* Z phase (CrNbN), -1.5% biaxial strain in the (001) plane: r2SCAN (remark: without LO-TO splitting) maximum zone-center phonon frequency (no LO-TO splitting) 613 cm-1
* K2AgFeH6 in P4/mmm: PBEsol (remark: without LO-TO splitting) maximum zone-center phonon frequency (no LO-TO splitting) 1560 cm-1
* w-BN in P63mc, #186, -1% biaxial strain in the (10-10) plane: PBE (remark: without LO-TO splitting) maximum zone-center phonon frequency (no LO-TO splitting) 1127 cm-1 [measured: unstrained BN (hexagonal, AA' stacking, P63/mmc): highest zone-centre phonon = 1366 cm⁻¹ (Raman spectroscopy)]
* SrMgSe2 in R-3m, -1.5% biaxial strain in the (0001) plane: PET-OMat-S+D3(BJ) (machine-learned potential) (remark: without LO-TO splitting) maximum zone-center phonon frequency (no LO-TO splitting) 266 cm-1
* MoAlN2 in R-3m, #166: PET-OMAD-S (machine-learned potential) (remark: without LO-TO splitting) maximum zone-center phonon frequency (no LO-TO splitting) 776 cm-1
* hexagonal-diamond Ge in P63/mmc, +2.4% uniaxial strain along [11-20]: PBEsol (remark: without LO-TO splitting) maximum zone-center phonon frequency (no LO-TO splitting) 283 cm-1 [measured: unstrained Ge (4-layer polytype, P63/mmc): highest zone-centre phonon = 299 cm⁻¹ (powder, Raman)]
* ZnSe in P4/nmm, #129, +3% biaxial strain in the (001) plane: PBE+D3(BJ) (remark: without LO-TO splitting) maximum zone-center phonon frequency (no LO-TO splitting) 225 cm-1 [measured: unstrained ZnSe (zinc blende, F-43m): highest zone-centre phonon = 205 cm⁻¹ (powder, 300 K, Raman scattering)]
* Zn2HgMgTe4 in Cm, #8: PET-OMat-S (machine-learned potential) (remark: without LO-TO splitting) maximum zone-center phonon frequency (no LO-TO splitting) 263 cm-1
* NiCoPt2Si8 in R3m, #160: SevenNet-l3i5 (machine-learned potential) (remark: without LO-TO splitting) maximum zone-center phonon frequency (no LO-TO splitting) 410 cm-1
* ZnCdSe2 in P-4m2, #115: PBEsol (remark: without LO-TO splitting) maximum zone-center phonon frequency (no LO-TO splitting) 202 cm-1
* Al3Ga3PAs5 in P3m1, #156: PET-OMat-S+D3(BJ) (machine-learned potential) (remark: without LO-TO splitting) maximum zone-center phonon frequency (no LO-TO splitting) 437 cm-1
* Ni9Pt2Mn in Cmmm, #65: PET-OMat-S (machine-learned potential) (remark: without LO-TO splitting) maximum zone-center phonon frequency (no LO-TO splitting) 264 cm-1
* SiMoN2F4 in Amm2: PET-MAD-S 1.6+D3(BJ) (machine-learned potential) (remark: without LO-TO splitting) maximum zone-center phonon frequency (no LO-TO splitting) 1235 cm-1
* KRbCl2 in P4/mmm, #123, +1.5% uniaxial strain along [100], other dimensions held: r2SCAN (remark: without LO-TO splitting) maximum zone-center phonon frequency (no LO-TO splitting) 148 cm-1
* Li2TaNbO6 in R-3: SevenNet-l3i5 (machine-learned potential) (remark: without LO-TO splitting) maximum zone-center phonon frequency (no LO-TO splitting) 863 cm-1
* rock-salt SrO in Fm-3m: PET-OMat-S (machine-learned potential) (remark: without LO-TO splitting) maximum zone-center phonon frequency (no LO-TO splitting) 197 cm-1 [measured: highest zone-centre phonon = 227 cm⁻¹ (infrared dielectric response)]
* PdCoMn in P3m1, #156: SevenNet-0 (machine-learned potential) (remark: without LO-TO splitting) maximum zone-center phonon frequency (no LO-TO splitting) 350 cm-1
* In2KCP in P4mm, #99: MACE-MPA-0 (machine-learned potential) (remark: without LO-TO splitting) maximum zone-center phonon frequency (no LO-TO splitting) 280 cm-1
* RbN2 in I4/mmm, +0.75% biaxial strain in the (100) plane: PBEsol (remark: without LO-TO splitting) maximum zone-center phonon frequency (no LO-TO splitting) 1961 cm-1
* InBP2 in P-4m2, #115, +2% biaxial strain in the (001) plane: PBE+D4 (remark: without LO-TO splitting) maximum zone-center phonon frequency (no LO-TO splitting) 627 cm-1
* Ga2PSb in P-4m2, +1% biaxial strain in the (001) plane: PBE+D3(BJ) (remark: without LO-TO splitting) maximum zone-center phonon frequency (no LO-TO splitting) 325 cm-1
* Al2GaScN4 in P2/m, #10: PBEsol (remark: without LO-TO splitting) maximum zone-center phonon frequency (no LO-TO splitting) 715 cm-1
* wurtzite InAs in P63mc: LDA (remark: without LO-TO splitting) maximum zone-center phonon frequency (no LO-TO splitting) 224 cm-1 [measured: InAs (P63mc): highest zone-centre phonon = 217.2 cm⁻¹ (nanostructure, 78 K, Raman scattering)]
* AlGaNAs in P3m1, #156, on the lattice of GaAlNP: PET-OMAD-S (machine-learned potential) (remark: without LO-TO splitting) maximum zone-center phonon frequency (no LO-TO splitting) 556 cm-1